Computed values

## R-phase bismuth ferrite
DFT-PBE results
volume per atom: 13 Å³/atom
observed: volume 12.40 Å³/atom (10 K, diffraction)

## 4H-SiC (P63mc), +1.5% biaxial strain in the (0001) plane
Vashishta (force field) results
volume per atom: 11 Å³/atom
observed: unstrained SiC (R3m): volume 10.36 Å³/atom (diffraction)

## antiperovskite Ca₃SnO
DFT-PBEsol results
volume per atom: 22 Å³/atom
observed: volume 22.59 Å³/atom (diffraction)

## BaNi₂As₂ (C2/m), +0.8% biaxial strain in the (001) plane
PET-OMat-S (machine-learned potential) results
volume per atom: 20 Å³/atom

## ferroelectric lithium niobate
DFT-PBE results
volume per atom: 11 Å³/atom
observed: volume 10.62 Å³/atom (293 K, diffraction)

## cubic barium zirconate (Pm-3m), +1% biaxial strain in the (111) plane
DFT-PBEsol results
volume per atom: 15 Å³/atom
observed: unstrained BaZrO3 (Pm-3m): volume 14.73 Å³/atom (diffraction)

## B2 SrCd
PW91 results
volume per atom: 33 Å³/atom
observed: volume 32.07 Å³/atom (diffraction)

## Zr₂Ni₂ZnGe (Amm2), -1% uniaxial strain along [010]
DFT-PBE results
volume per atom: 15 Å³/atom

## fct PtFe, at 6 GPa
DFT-PBEsol results
volume per atom: 13 Å³/atom
observed: PtFe (P4/mmm) at ambient pressure: volume 13.80 Å³/atom (diffraction)

## MnZnSi₂O₆ (C2/c)
PBE+U results
volume per atom: 12 Å³/atom

## Nb₃Mo₃PtAl (Pmm2), -0.75% biaxial strain in the (100) plane
PET-MAD-S 1.6 (machine-learned potential) results
volume per atom: 16 Å³/atom

## ZnCdSn₂O₆ (R3), at 10 GPa
PET-MAD-S 1.6 (machine-learned potential) results
volume per atom: 11 Å³/atom